PET-OMAD-S (machine-learned potential) run on Sc5Y2N7 (C2/m) finished: atomic volume = 12 Å^3/atom
GGA-PBE run on tetragonal Ag₃AsSe₄ (I4̄2m) finished: atomic volume = 27 Å^3/atom
MACE-MPA-0 (machine-learned potential) run on monoclinic AlCu₂InO₄ (P2/m) finished: atomic volume = 12 Å^3/atom
r²SCAN run on orthorhombic SiGe (Pmma) finished: atomic volume = 21 Å^3/atom
PET-OMat-S (machine-learned potential) run on Si5C3Ge2 (Imm2), +2% biaxial strain in the (001) plane finished: atomic volume = 14 Å^3/atom
PET-OMat-S (machine-learned potential) run on orthorhombic Ir₂PtNiSi₄ (Amm2), (010) in-plane biaxial strain of -1.2% finished: atomic volume = 14 Å^3/atom
GGA-PBEsol run on cubic PtTaRu₂ (Fm3̄m) finished: atomic volume = 15 Å^3/atom
GGA-PBE run on Ta3Mo2CrN6 (C2/m), -0.75% biaxial strain in the (001) plane finished: atomic volume = 10 Å^3/atom
PBE+D3(BJ) run on monoclinic MgP₂TiTe₆ (C2) (remark: not the ground state) finished: atomic volume = 28 Å^3/atom
r²SCAN run on AgTlSe2 (I-4m2) finished: atomic volume = 25 Å^3/atom; vs experiment: AgTlSe2 (P-31m): volume = 28.01 Å³/atom (diffraction)
PW91 run on ScInN2 (P4/mmm), -2% uniaxial strain along [110] finished: atomic volume = 12 Å^3/atom
DFT-LDA run on orthorhombic Hg₂Cd₂SeSTe₂ (Pmm2), (001) in-plane biaxial strain of -0.5% finished: atomic volume = 30 Å^3/atom
GGA-PBE run on BaPbTi2O6 (Fm-3m) finished: atomic volume = 13 Å^3/atom
r²SCAN run on hexagonal Mn₆IrPd (P6̄m2) (remark: doubtful) finished: atomic volume = 11 Å^3/atom
r²SCAN+D3(BJ) run on β′-AgZn (Pm-3m) finished: atomic volume = 15 Å^3/atom; vs experiment: volume = 15.72 Å³/atom (diffraction)
DFT-LDA run on CoNiGeSi (P21), -1.5% biaxial strain in the (100) plane finished: atomic volume = 11 Å^3/atom